CaSiN2 (space group P212121) by MPB, on r2SCAN with the gap of HSE06 => lower wavelength bound of a waveguide's anomalous-dispersion regime 577 nm
TaCuAg₂Te₄ (space group P4̄2m), temperature: 300 by r2SCAN => r2SCAN Boltzmann-transport lattice thermal conductivity κl along the best-conducting direction at room temperature 3.23 W/m-K, average lattice thermal conductivity κL at room temperature without isotope scattering (Boltzmann transport equation, r2SCAN) 2.68 W/m-K, Γ_4ph/Γ_total of heat-carrying phonons at room temperature (r2SCAN, BTE) 15.3 %, phonon mean free path at which the normalized cumulative κL reaches 0.5 (BTE with r2SCAN, T = 300 K) 116.2 nm, phononic thermal conductivity κph parallel to the crystallographic a axis at room temperature from the BTE at the r2SCAN level 2.39 W/m-K, κph(300 K) parallel to b from the Peierls–Boltzmann equation at the r²SCAN level 2.39 W/m-K
Sr₃As₄ (space group Fdd2) by r2SCAN+rVV10 => ρ 4.72 g/cm3, formation energy with respect to competing phases -11 meV per atom, E_coh 3.75 eV/atom
Hf₃NH₄ (space group R3̄m) by PBEsol => E_f -0.91 eV/atom
Ba2Si3O6(TeO3)2 (space group P213), temperature: 300 by r2SCAN => c-axis lattice thermal conductivity at room temperature from the Boltzmann transport equation with r2SCAN 1.36 W/m-K
SnTm₂S₅ (space group Imm2) by HSE06 (remark: 4f levels left out) => calculated band gap 2.57 eV
HfAl₆Ga₄Pb₃O₂₀ (space group C2/m) by r2SCAN => elastic shear modulus 57 GPa, elastic modulus (E) 147 GPa
molybdenum triboride (MoB₃) (space group R3̄m) by r2SCAN => mean atomic volume 9.1 Å³/atom
Mn₄Zn₃CdS₈ (space group P1) by r2SCAN => maximum local magnetic moment 4.16 Bohr magnetons, volume magnetization μ0M 0.00 T, energy gain of the FM state over the most stable alternative spin configuration -102 meV per magnetic atom
Ca5Y2Te7 (space group I4/mmm) by r2SCAN+rVV10 => ρ 4.89 g/cm3, formation energy with respect to competing phases 15 meV per atom, E_coh 4.48 eV/atom, N(EF) 0.20 per eV per atom
W₆BaBr₃Cl₁₁ (space group R3) by r2SCAN => E_f -1.14 eV/atom
Rh₅Al₃Mn₂Be₂Se₁₆ (space group P2/m), (110)-oriented surface by r2SCAN (remark: may be polar) => surface formation energy 0.69 J/m²
BeCuO₂ (space group P4₂/mmc), temperature: 300 by Boltzmann equation in PET-MAD, on a structure that the potential relaxed and DFT didn't => mean phonon thermal conductivity κph at room temperature from the Peierls-Boltzmann equation with a learned interatomic potential 50.03 W/m-K, κph at room temperature along the most thermally conductive direction, from the BTE using a machine learning potential (MLP) 56.01 W/m-K, κL along the lowest-κ direction at room temperature (MLIP, BTE) 38.07 W/m-K, κL,max/κL,min at room temperature (MLIP, BTE) 1.47, directionally averaged lattice thermal conductivity κL of the isotopically pure crystal at room temperature from the phonon BTE with an ML potential 51.99 W/m-K, avg. phonon linewidth/frequency (300 K, BTE, ML potential) 0.73 %
PtPdMgSb (space group F4̄3m) by r2SCAN+rVV10 => net magnetization 0.00 Bohr magnetons per atom
Sn₆TlZn₇Rb₃Sb₁₀ (space group R3c), temperature: 300 by Boltzmann equation in r2SCAN => average lattice thermal conductivity at room temperature (r2SCAN) 0.42 W/m-K, lowest directional κL at room temperature (r2SCAN, phonon BTE) 0.40 W/m-K, κL,max/κL,min at room temperature (r2SCAN, BTE) 1.04, ⟨Γ/ω⟩ (phonon BTE, r2SCAN, 300 K) 3.20 %, r2SCAN BTE coherent share of κ_lat at room temperature 33.00 %
Ag4Pd4Au2Po4Te7 (space group C2/m), pH: 7 by a Pourbaix diagram (r2SCAN+rVV10, with tabulated energies of ions and oxides) => Pourbaix decomposition energy at pH 7 and 1.23 V 1.87 eV/atom, fraction of non-O, non-H atoms dissolved or released as gas at pH 7 and 1.23 V 52 %, volume of O-bearing solid corrosion products normalized to the volume of material consumed (pH 7, 1.23 V) 0.5
CdCu₂SiS₄ (space group Pmn2₁), temperature: 600, bands: hse06, doping: 21 by r2SCAN's bands fitted to HSE06's (with spin-orbit coupling) => band gap (+) or band overlap (−) of the band structure used, in HSE06 with SOC 2.33 eV
Ir₂Ru₂YbSb₁₂ (space group C2/m) by r2SCAN => bulk modulus B 106 GPa
rhombohedral antimony triselenide by HSE06 => calculated band gap 0.33 eV [experiment: Sb2Se3 (Pnma): band gap 1.2 eV (300 K)]
Ag5Mn4Ga5CrTe15 (space group Cm), temperature: 300 by Boltzmann equation in r2SCAN (remark: without scattering by spins) => lattice thermal conductivity (κxx + κyy + κzz)/3 at room temperature (r2SCAN, BTE) 1.17 W/m-K, lowest directional κL at room temperature (r2SCAN, phonon BTE) 0.93 W/m-K, κL,max/κL,min at room temperature (r2SCAN, BTE) 1.39
ZnCd₃Se₄ (space group P4̄3m), (210)-oriented surface by r2SCAN+rVV10 => surface formation energy 0.59 J/m²
AgCuTh2N2S2 (space group P-4m2) by HSE06 => calculated minimum direct band gap 2.08 eV, calculated band gap in the presence of spin-orbit coupling 2.00 eV, ρ 8.45 g/cm3, formation energy with respect to competing phases 75 meV per atom
MgNiB₂O₆ (space group R3̄), (101̄4)-oriented surface, no spin by r2SCAN+U => surface formation energy 1.09 J/m²
WGd₆O₁₂ (space group R3̄) by r2SCAN => min. optical phonon freq. (Γ point) 85 cm^-1